SiGe [Ama2, #40], -2% axial strain in the [010] direction / HSE06@PBE (remark: doubtful: the step to a band edge, which was taken from another method's bands, may not hold here) / calculated bandgap energy: 0.71 eV; vs measured: Si0.5Ge0.5 (alloy, amorphous): optical gap 1.43 eV (film, hydrogenated a-Si,Ge:H, about 50 at.% Ge, magnetron sputtered, Tauc plot)
HfTa3C4 [C2/m, #12], (100) plane strained biaxially by -2% / PBE / calculated bandgap energy: 0.00 eV
Zr3Si3N8 [R3, #146], fixed Ge3Si3N8 cell / HSE06@PBE / calculated bandgap energy: 2.91 eV
Hf2ZrTiS8 [P2/m, #10], under uniaxial strain of +4.5% in the [010] direction, other dimensions fixed / GW (G0W0 from PBE) / calculated bandgap energy: 1.30 eV
V2NbN3 [P-6, #174] / rSCAN / calculated bandgap energy: 0.00 eV
Ni2GeSi [Pmn21, #31], -3.6% axial strain in the [100] direction / r²SCAN / calculated bandgap energy: 0.00 eV
CdCrO4 [I41/amd, #141] / HSE06 / calculated bandgap energy: 3.50 eV
Al6P2As3Sb [Cm, #8] / HSE06 / calculated bandgap energy: 2.07 eV
Ta2SiS2 [R-3m, #166], (0001) plane strained biaxially by -0.5% / PBE / calculated bandgap energy: 0.00 eV
YScGaN3 [P3m1, #156] / B3LYP / calculated bandgap energy: 2.32 eV
NbTiSi2 [Cmmm, #65] / LAK / calculated bandgap energy: 0.00 eV
CdZnS2 [Cm, #8], +0.5% axial strain in the [001] direction / HSE06@PBE / calculated bandgap energy: 2.52 eV
Mn2NH [R-3m] / PBEsol / calculated bandgap energy: 0.00 eV
VNbO4 [Cmmm], -1.5% uniaxial strain along [100] / PBEsol / calculated bandgap energy: 0.00 eV
MgIn2HfO6 [P-3m1], +2.25% uniaxial strain along [11-20] / GW (G0W0 from PBEsol) / calculated bandgap energy: 2.81 eV
Ga2PSb [P-4m2, #115], (001) plane strained biaxially by -1.2% / PW91 / calculated bandgap energy: 0.00 eV
ScInAl2N4 [P3m1, #156] / HSE06 / calculated bandgap energy: 2.72 eV
CaFCl [P4/nmm], +0.75% biaxial strain in the (001) plane / r2SCAN+D3(BJ) / calculated bandgap energy: 6.29 eV
3C-SiC [F-43m, #216] / PBEsol / calculated bandgap energy: 1.47 eV; vs measured: band gap 2.2 eV (3C, 298 K)
high tridymite (SiO2), +2.4% biaxial strain parallel to (0001), zero out-of-plane strain / PBE0@PBE / calculated bandgap energy: 7.72 eV; vs measured: unstrained SiO2 (amorphous, fused silica): band gap 8.9 eV
Ta2Mo2O11 [R-3m, #166] / HSE03 / calculated bandgap energy: 3.74 eV
Ba2LaTaO6 [C2/m, #12] / HSE06@PBE / calculated bandgap energy: 5.36 eV
In2AlAs3 [I-4m2, #119], -3% axial strain in the [110] direction / r²SCAN / calculated bandgap energy: 0.70 eV
zincblende CdSe / HSE06@PBE / calculated bandgap energy: 1.25 eV; vs measured: band gap 1.7 eV (sphalerite, 300 K, direct)
Ba2CuMoSe6 [I4/m, #87] / HSE06 / calculated bandgap energy: 0.00 eV
MnCoPtNi [Pmmm, #47], (001) plane strained biaxially by -1.5% / PBE / calculated bandgap energy: 0.00 eV
In3Ga4AlSe8 [P3m1, #156] / LDA / calculated bandgap energy: 0.43 eV
GeSc2S2Te2 [I-4m2, #119] / LDA / calculated bandgap energy: 0.33 eV
HgZn4S5 [R3m, #160], +0.5% axial strain in the [1-100] direction / revPBE / calculated bandgap energy: 1.23 eV
K3GaO3 [C2/m, #12] / PBEsol / calculated bandgap energy: 2.76 eV
Ge2SSe [Pmn21, #31], (010) plane strained biaxially by -1.2% / GW (G0W0 from PBE) / calculated bandgap energy: 0.78 eV; vs measured: unstrained Ge2SSe (alloy, Pnma): band gap 1.38 eV (polarised absorption and photoreflectance)
InGaO3 [R-3, #148], under +3.38% shear between [1-100] and [11-20] / PBE / calculated bandgap energy: 1.46 eV; vs measured: unstrained InGaO3 (β-Ga2O3 type, C2/m): band gap 3.3 eV (approximate)